{"formula": "TiCrP", "sg": "P-62m", "xc": "HSE06", "V/N [Å3/atom]": 12.4, "expt.": "volume = 12.96 Å³/atom (diffraction)"}
{"formula": "HfTi2SiO8", "sg": "P2", "xc": "LDA", "calculated largest Eg near the Fermi energy [eV]": 2.439, "calculated E_gap (HOMO-LUMO) [eV]": 2.439}
{"formula": "SrMnSi", "sg": "P4/nmm", "case": "(100) surface, 7.9 Å film", "xc": "r²SCAN", "remark": "doubtful", "vacuum work function [eV]": 2.95}
{"formula": "Ta3Mo", "sg": "P4/nmm", "case": "neutral Ta vacancy (next to 4 Mo and 10 Ta), periodic cell with 32 atoms", "xc": "r²SCAN", "remark": "doubtful: the result may have an error that comes from the set-up or the analysis", "average outward relaxation of the first-neighbor shell around the defect [Å]": -0.024}
{"formula": "Nb4Rh", "sg": "R-3m", "case": "neutral Rh vacancy, periodic cell with 35 atoms", "xc": "N12", "density of states within about 0.4 eV of the Fermi energy [states/eV per atom]": 0.997}
{"formula": "BaLaZrTiN5", "sg": "I4/mmm", "xc": "PET-MAD-S 1.6 (machine-learned potential)", "K0 [GPa]": 141}
{"formula": "LaNiCu2", "sg": "P63/mmc", "xc": "r²SCAN", "density of states within about 0.4 eV of the Fermi energy [states/eV per atom]": 0.692}
{"formula": "La2Pt6Zn", "case": "(0001) film, about 12 Å thick (on the ordered crystal's own axes), with Ni for the outermost Pt", "xc": "mBEEF", "density of states within about 0.2 eV of the Fermi energy [states/eV per atom]": 0.335}
{"formula": "CoPt3Cu2", "sg": "Pmm2", "xc": "EAM (force field)", "K0 [GPa]": 189}
{"formula": "Ag6Cu5Al", "sg": "Amm2", "case": "neutral Cu vacancy (next to 4 Ag and 8 Cu), 36-atom cell", "xc": "LDA", "density of states within about 0.4 eV of the Fermi energy [states/eV per atom]": 0.309}
{"formula": "BaPtP2", "sg": "P2/m", "case": "neutral Pt-on-P antisite, 32-atom cell, from the pure elements", "xc": "r²SCAN+SOC", "remark": "doubtful: it includes the strain energy of another functional's geometry", "formation enthalpy [eV]": 1.14}
{"formula": "Ti2TaFe", "sg": "P4/mmm", "case": "(110) surface, thickness t = 10.5 Å", "xc": "PBEsol", "surface energy γ [J m⁻²]": 2.38}